Calculated properties

RbGeO in I4/mmm, under 3 GPa pressure
functional: DFT-r2SCAN
length of lattice vector a: 3.821 Å
cell length c: 19.32 Å
calculated density: 4.100 g/cm3
mean nearest-neighbour (NN) spacing: 2.094 Å
shortest bond length from Ge to its first coordination sphere: 1.765 Å
first-shell Ge bond distance (max.): 1.765 Å

Sr2Mn3Bi2O2 in I4/mmm, spin-restricted
functional: DFT-PBEsol
length of lattice vector a: 3.730 Å
cell length c: 23.73 Å
calculated density: 7.946 g/cm3
mean nearest-neighbour (NN) spacing: 2.361 Å
observed: Sr2Mn3Bi2O2 (I4/mmm): a = 4.28 Å

Sn2S3Se, sheet
functional: DFT-HSE06
length of lattice vector a: 3.700 Å
b-axis length: 12.79 Å
mean nearest-neighbour (NN) spacing: 2.583 Å
thickness between the outermost atoms: 3.309 Å

Rh2CoSb in I4/mmm
functional: DFT-PBEsol
length of lattice vector a: 3.950 Å
cell length c: 7.270 Å
calculated density: 11.32 g/cm3
mean nearest-neighbour (NN) spacing: 2.684 Å
observed: a = 5.71 Å (tetragonally distorted Heusler, axis of the distorted Heusler cell)

LaFeSi3 in I4mm, [110] axis strained uniaxially by -3%
functional: DFT-r2SCAN
length of lattice vector a: 4.114 Å
cell length c: 9.842 Å
calculated density: 5.566 g/cm3
mean nearest-neighbour (NN) spacing: 2.403 Å
shortest bond length from Fe to its first coordination sphere: 2.263 Å
first-shell Fe bond distance (max.): 2.273 Å

chalcopyrite ZnSiP2 in I-42d
functional: DFT-HSE06
length of lattice vector a: 5.403 Å
cell length c: 10.46 Å
calculated density: 3.379 g/cm3
mean nearest-neighbour (NN) spacing: 2.285 Å
shortest bond length from P to its first coordination sphere: 2.254 Å
first-shell P bond distance (max.): 2.380 Å
observed: a = 5.4, c = 10.44 Å, density = 3.39 g/cm³ (X-ray)

Fe2CoPt3 in Cmmm, under 20 GPa pressure
functional: DFT-r2SCAN
length of lattice vector a: 3.742 Å
b-axis length: 11.24 Å
cell length c: 7.275 Å
calculated density: 16.41 g/cm3
mean nearest-neighbour (NN) spacing: 2.597 Å
shortest bond length from Pt to its first coordination sphere: 2.585 Å

keatite (SiO2) in P43212, [001] axis strained uniaxially by +1.5%
functional: DFT-PBEsol
length of lattice vector a: 7.510 Å
cell length c: 9.230 Å
calculated density: 2.300 g/cm3
mean nearest-neighbour (NN) spacing: 1.616 Å
shortest bond length from O to its first coordination sphere: 1.612 Å
first-shell O bond distance (max.): 1.624 Å
observed: unstrained SiO2 (amorphous, fused quartz glass): density = 2.2 g/cm³ (293 K); unstrained SiO2 (keatite, tetragonal, P41212): a = 7.456, c = 8.604 Å

Mn4Si7 in P-4c2, +0.8% uniaxial strain along [001]
functional: DFT-r2SCAN
length of lattice vector a: 5.448 Å
cell length c: 17.28 Å
calculated density: 5.391 g/cm3
mean nearest-neighbour (NN) spacing: 2.293 Å
shortest bond length from Si to its first coordination sphere: 2.268 Å
first-shell Si bond distance (max.): 2.873 Å
observed: unstrained Mn4Si7 (tetragonal Mn4Si7 type, P-4c2): density = 5.186 g/cm³; unstrained Mn4Si7 (tetragonal, P-4c2): a = 5.526, c = 17.516 Å (powder diffraction file)

Ba2CdSeO6 in Fm-3m
functional: DFT-HSE06
length of lattice vector a: 8.164 Å
calculated density: 6.860 g/cm3
mean nearest-neighbour (NN) spacing: 2.072 Å

CdZnSi2O6 in P3m1
functional: DFT-r2SCAN
length of lattice vector a: 3.160 Å
cell length c: 11.86 Å
calculated density: 5.340 g/cm3
mean nearest-neighbour (NN) spacing: 1.796 Å

CTe2 in P42/mnm
functional: HSE06+D3
length of lattice vector a: 7.080 Å
cell length c: 4.830 Å
calculated density: 3.666 g/cm3
mean nearest-neighbour (NN) spacing: 1.896 Å
shortest bond length from Te to its first coordination sphere: 1.896 Å
first-shell Te bond distance (max.): 1.896 Å

Cd2Hg2ZnSe3S2 in Cm, (100) biaxial strain, ε = -1%
functional: DFT-HSE06
length of lattice vector a: 14.03 Å
b-axis length: 4.154 Å
cell length c: 10.25 Å
calculated density: 6.284 g/cm3
mean nearest-neighbour (NN) spacing: 2.515 Å
shortest bond length from Hg to its first coordination sphere: 2.557 Å

CoAgCu3 in R3m, -1% biaxial strain in the (0001) plane
functional: DFT-r2SCAN
length of lattice vector a: 2.590 Å
cell length c: 32.41 Å
calculated density: 9.462 g/cm3
mean nearest-neighbour (NN) spacing: 2.540 Å
shortest bond length from Co to its first coordination sphere: 2.531 Å
first-shell Co bond distance (max.): 2.590 Å

CoPt2 in I4/mmm
functional: DFT-PBEsol
length of lattice vector a: 2.692 Å
cell length c: 11.29 Å
calculated density: 18.24 g/cm3
mean nearest-neighbour (NN) spacing: 2.601 Å
shortest bond length from Co to its first coordination sphere: 2.601 Å
first-shell Co bond distance (max.): 2.692 Å

PuPd2Si2 in I4/mmm, +2.4% biaxial strain in the (110) plane
functional: DFT-PBEsol
length of lattice vector a: 4.016 Å
cell length c: 10.49 Å
calculated density: 10.08 g/cm3
mean nearest-neighbour (NN) spacing: 2.540 Å
shortest bond length from Si to its first coordination sphere: 2.376 Å
first-shell Si bond distance (max.): 2.468 Å

NpCr2Ge2 in I4/mmm
functional: DFT-PBEsol
length of lattice vector a: 3.886 Å
cell length c: 10.92 Å
calculated density: 9.797 g/cm3
mean nearest-neighbour (NN) spacing: 2.559 Å
observed: a = 3.909 Å (ThCr2Si2 type)

Cu2HgSiSeS2Te in Cm, +2% uniaxial strain along [001]
functional: DFT-HSE06
length of lattice vector a: 8.169 Å
b-axis length: 7.989 Å
cell length c: 6.889 Å
calculated density: 5.747 g/cm3
mean nearest-neighbour (NN) spacing: 2.322 Å
shortest bond length from S to its first coordination sphere: 2.152 Å

CrAu5As in P4/mmm
functional: DFT-PBEsol
remark: not the ground state; doubtful
length of lattice vector a: 4.044 Å

Co2PdFe9 in P4/mmm
functional: DFT-PBEsol
length of lattice vector a: 4.005 Å
cell length c: 8.569 Å
calculated density: 8.783 g/cm3
mean nearest-neighbour (NN) spacing: 2.441 Å

ZrTi2PtSi4 in Pm, -0.8% biaxial strain in the (001) plane
functional: DFT-r2SCAN
length of lattice vector a: 4.867 Å
b-axis length: 3.663 Å
cell length c: 7.170 Å
calculated density: 6.422 g/cm3
mean nearest-neighbour (NN) spacing: 2.456 Å
shortest bond length from Ti to its first coordination sphere: 2.520 Å

BaMnS2O8 in R-3
functional: DFT-r2SCAN
length of lattice vector a: 4.949 Å
cell length c: 22.12 Å
calculated density: 4.081 g/cm3
mean nearest-neighbour (NN) spacing: 1.654 Å

Ba2IrCuO6 in I4/m
functional: DFT-PBEsol
length of lattice vector a: 5.491 Å
cell length c: 8.679 Å
calculated density: 7.950 g/cm3
mean nearest-neighbour (NN) spacing: 2.107 Å
shortest bond length from Ba to its first coordination sphere: 2.746 Å
first-shell Ba bond distance (max.): 3.090 Å

Sr2ZrO2Se2 in I4/mmm
functional: DFT-HSE06
length of lattice vector a: 4.230 Å
cell length c: 16.05 Å
calculated density: 5.280 g/cm3
mean nearest-neighbour (NN) spacing: 2.521 Å